LDA predicts that In4ScAlN6 (P3m1) (external pressure of 10 GPa) has a computed VBM–CBM gap of 0.8 eV.
PBE gives K3GaSe3 (P21/c) a unit-cell parameter a of 8.193 Å, a length of lattice vector b of 13.37 Å, a c-axis length of 10.56 Å, a mass density of 3.079 g/cc, a mean nearest-neighbour distance of 2.814 Å and a β angle of the conventional unit cell of 127.8 deg.
PBE+U gives CaCr3Ni4O12 (Im-3) a unit-cell parameter a of 7.363 Å.
PBEsol predicts that KAgCl2 (P-3m1) has an elastic Debye temperature θD of 152.5 K.
As measured, La2Co2O3Se2 (tetragonal 2322 layered oxyselenide, I4/mmm) has a = 4.07, c = 18.419 Å (powder, diffraction). PBEsol predicts that La2Co2O3Se2 (I4/mmm) (spins ferromagnetic) has a unit-cell parameter a of 3.987 Å, a c-axis length of 18.10 Å, a mass density of 6.942 g/cc and a mean nearest-neighbour distance of 2.289 Å.
SevenNet-l3i5 (machine-learned potential) predicts that BaPbN2C2S2Cl2 (Pm) has a mean atomic volume of 24 Å³ per atom.
PBE+D3(BJ) gives PbZnGeS4 (R3m) a formation energy of -0.4 eV atom⁻¹.
PBE+D3(BJ) gives ordered CsCl0.5Br0.5 (P4/mmm) ((001)-plane biaxial strain: +3.6%) a computed smallest valence-to-conduction band gap at the same k-point of 4.472 eV.
WC gives Pb2HfGeN4 (Cm) (+3% uniaxial strain along [100]) an electron effective mass m* of 0.52 m_0.
PBEsol gives Sc2AlN3 (P-3m1) a mean atomic volume of 10 Å³ per atom.
PBE predicts that La2VGe6 (C2/m) has a magnetic moment per atom of 0.1 μ_B/atom.
PBE predicts that TaTi2VSi4 (Pmmm) (-2.4% biaxial strain in the (001) plane) has a DOS near EF (about ±0.2 eV) of 0.562 states/eV per atom, a strain energy of 9.102 meV atom⁻¹ and an average in-plane stress (tensile positive) of -4.096 GPa.
PBEsol predicts that ErGa2 (P6/mmm) has a magnetic moment per atom of 0.8 μ_B/atom.
In experiments on SnO (romarchite, P4/nmm), the formation enthalpy is -280.71 kJ/mol. rev-vdW-DF2 predicts that SnO (Cmce) has a formation energy of -1.3 eV atom⁻¹.
PBEsol gives HfGeO4 (Cmmm) (-2.4% biaxial strain in the (010) plane) a strain energy of 29.23 meV atom⁻¹ and an average in-plane stress (tensile positive) of -18.39 GPa.
PBE gives LaYAl2O6 (I-42m) (external pressure of 1.5 GPa) an electron effective mass m* of 0.66 m_0.
LDA gives YVSe2Te2 (P-6m2) (on the lattice of ScVSe2Te2) a magnetic moment per atom of 0.2 μ_B/atom.
r2SCAN predicts that Rb2PbCl6 (Fm-3m) has a G_Hill of 7.26 GPa, a VRH Young's modulus of 18.65 GPa, a stiffness matrix element C11 of 21.05 GPa, a stiffness matrix element C12 of 11.13 GPa and a stiffness matrix element C44 of 9.37 GPa.
PBEsol predicts that chalcopyrite BeSiAs2 has a mass density of 4.122 g/cc, a mean nearest-neighbour distance of 2.275 Å, a unit-cell parameter a of 5.322 Å, a c-axis length of 10.63 Å and a mean distance d_avg of the 4 nearest atoms from the Be site of 2.244 Å.
PBE predicts that YGa2AlN4 (I-4m2) has a mean atomic volume of 11 Å³ per atom.
SevenNet-l3i5 (machine-learned potential) gives InGa3Al2N6 (Pm) (ε_[010] = +2%, uniaxial) a strain energy of 3.407 meV atom⁻¹ and a uniaxial stress (+ tensile, − compressive) of 4.449 GPa.
PET-OMat-S (machine-learned potential) predicts that MnIrIn2 (Fm-3m) (external pressure of 3 GPa) has a mean atomic volume of 17 Å³ per atom.
RPBE predicts that CuRu2P2I2 (F-43m) (ε_[111] = +0.5%, uniaxial) has a computed VBM–CBM gap of 0.0 eV.
LAK gives a sheet of PbSe (+2% biaxial strain in its plane) an electron effective mass m* of 0.15 m_0.